DFT results

According to PET-MAD-S 1.6 (machine-learned potential), N$_{2}$SiZn (R3m, No. 160) (remark: without LO-TO splitting) has a highest phonon wavenumber at q = 0 (without LO–TO splitting) of 1014 cm-1.
At the DD-RSH-CAM level, cubic double perovskite AlNbO$_{6}$Sr$_{2}$ (+3.6% uniaxial strain along [111], other dimensions held) shows a theoretical energy band gap of 5.76 eV.
According to optB88-vdW, Mn$_{5}$Pt (P$\bar{6}$2m, No. 189) has a volume of 11.5 A^3/atom.
At the r2SCAN-L level, BeCd6Te7 (R3) shows a volume of 33.3 A^3/atom.
In experiments on unstrained CrN (orthorhombic antiferromagnetic, Pnma), the ordered moment is 2.36 μB (for Cr, neutron diffraction). According to r²SCAN, CrN (I4/mmm) (+1% biaxial strain in the (110) plane) has an electronic density of states near the Fermi level (within about 0.4 eV) of 0.133 states/eV per atom, a max. atomic spin moment m$_{s}$ of 2.677 Bohr magnetons, an E$_{strain}$ of 3.533 meV atom⁻¹ and a direction-averaged in-plane stress σ$_{ip}$ (positive for tension) of 6.678 GPa.
According to DD-PBE0, Rb$_{3}$SeTaTe$_{3}$ (R3m, No. 160) has a theoretical smallest direct gap of 2.686 eV.
According to PBEsol, Au$_{4}$Li$_{3}$Mn$_{2}$ (C2/m, No. 12) has a volume of 15.3 A^3/atom.
At the rev-vdW-DF2 level, Se$_{4}$Sn$_{2}$TaTe$_{2}$ (P3m1, No. 156) shows a formation energy per atom of -0.18 eV per atom.
According to PET-OMAD-S (machine-learned potential), Al$_{3}$As$_{2}$B$_{3}$Sb$_{4}$ (P3m1, No. 156) (-2.4% biaxial strain in the (0001) plane) has an E$_{strain}$ of 10.22 meV atom⁻¹ and a direction-averaged in-plane stress σ$_{ip}$ (positive for tension) of -3.245 GPa.
According to vdW-DF2, GaRu$_{4}$Sc$_{5}$ (P4/mmm, No. 123) has a volume of 18.1 A^3/atom.
At the rev-vdW-DF2 level, 1T'-TaTe2 (C2/m) (at 3 GPa) shows an electronic density of states near the Fermi level (within about 0.2 eV) of 0.367 states/eV per atom.
When AlCuO2 (R-3m) is measured, the volume is 10.04 Å³/atom (diffraction). At the LAK level, delafossite AlCuO$_{2}$ (R$\bar{3}$m, No. 166) shows a volume of 10.2 A^3/atom.
According to r²SCAN, La$_{2}$NaSSe$_{3}$Tl (C2/m, No. 12) (C2/m order with 50% unlike pairs) has a formation energy per atom of -1.85 eV per atom.
According to MACE-MPA-0 (machine-learned potential), Al$_{4}$Co$_{2}$CuNi (R$\bar{3}$m, No. 166) has a volume of 12.0 A^3/atom.
At the HSE06 level, scheelite-type BaO$_{4}$W (I4$_{1}$/a, No. 88) (started as I41/a) shows a theoretical smallest direct gap of 6.263 eV.
According to HSE06+BSE, Cl$_{4}$HLi$_{5}$ (I4/mmm, No. 139) has a binding energy of the first direct exciton of 1.129 eV, a lowest bright exciton energy of 4.766 eV and a BSE refractive index at 589 nm of 1.910.
At the LDA level, C$_{6}$H$_{6}$S$_{6}$ (P2$_{1}$/c, No. 14) (+2.4% uniaxial strain along [010]) shows an average electron effective mass of 1.66 m_0.
According to r²SCAN, LiS$_{2}$TlZn (I$\bar{4}$m2, No. 119) has a volume of 20.7 A^3/atom.
According to PBEsol, FeLaO$_{6}$Ru$_{2}$ (R3, No. 146) (-2.4% biaxial strain in the (0001) plane) has a theoretical energy band gap of 0.00 eV.
At the PET-OMat-S (machine-learned potential) level, FeIrPt6 (I4/mmm) (-1% biaxial strain in the (001) plane) shows an E$_{strain}$ of 2.749 meV atom⁻¹ and a direction-averaged in-plane stress σ$_{ip}$ (positive for tension) of -3.075 GPa.
According to LDA, Li$_{2}$SnZn (F$\bar{4}$3m, No. 216) has an electronic density of states near the Fermi level (within about 0.2 eV) of 0.083 states/eV per atom.
At the PET-OMat-S (machine-learned potential) level, Ge$_{4}$Ir$_{4}$Zr$_{3}$ (Immm, No. 71) shows a Hill-averaged shear modulus G$_{H}$ of 75.38 GPa, a Hill Young's modulus E$_{H}$ of 198.8 GPa, a Poisson's ratio (Voigt–Reuss–Hill average) of 0.319, a polycrystalline longitudinal elastic wave velocity v$_{l}$ of 4.893 km/s, a shear sound speed (polycrystalline) of 2.522 km/s and an elastic Debye temperature θ$_{D}$ of 327.1 K.
In experiments on O3Sb2 (Pccn), the volume is 16.56 Å³/atom (diffraction). At the PBEsol level, valentinite (O$_{3}$Sb$_{2}$) shows a volume of 16.2 A^3/atom.
According to HSE06, Al$_{3}$Pd$_{7}$ (C2/m, No. 12) (-1.6% biaxial strain in the (010) plane) has a theoretical energy band gap of 0.00 eV.
At the PET-MAD-S 1.6 (machine-learned potential) level, BHfRh$_{3}$ (Pm$\bar{3}$m, No. 221) shows a bulk modulus B of 212 GPa.
According to r²SCAN, Cu3VSe2Te2 (R3m) has an average electron effective mass of 1.66 m_0.
According to r²SCAN, Hg$_{2}$Pb$_{3}$S$_{5}$ (C2/m, No. 12) has an average electron effective mass of 0.20 m_0.
According to rev-vdW-DF2, Cd$_{5}$PRu$_{6}$ (Immm, No. 71) has a net spin moment of 0.16 Bohr magnetons per atom.
In the lab, Au (Fm-3m) shows a = 4.07 Å (face-centered cubic, 293 K, printed as angstrom, possibly old kX scale) and a density of 19.3 g/cm³ (fc cubic, 293 K). According to PBEsol, fcc Au has an a-axis lattice constant of 4.082 Å, a mass per unit volume of 19.24 g/cm³ and an average nearest-neighbor distance of 2.886 Å.
According to r²SCAN, AlAs$_{4}$B$_{4}$N (R3m, No. 160) (at 5 GPa) has an a-axis lattice constant of 3.326 Å, a c of 41.65 Å, a mass per unit volume of 4.792 g/cm³, an average nearest-neighbor distance of 1.957 Å and an avg. 1NN shell distance (As site) of 2.042 Å.
According to HSE06+D3(BJ), C$_{2}$F$_{2}$O$_{4}$Xe (C2/m, No. 12) (at 1 GPa) has a theoretical energy band gap of 5.38 eV.
At the PET-OMat-S (machine-learned potential) level, Zr4BN3 (Pm-3m) (at 8 GPa) shows a volume of 12.2 A^3/atom.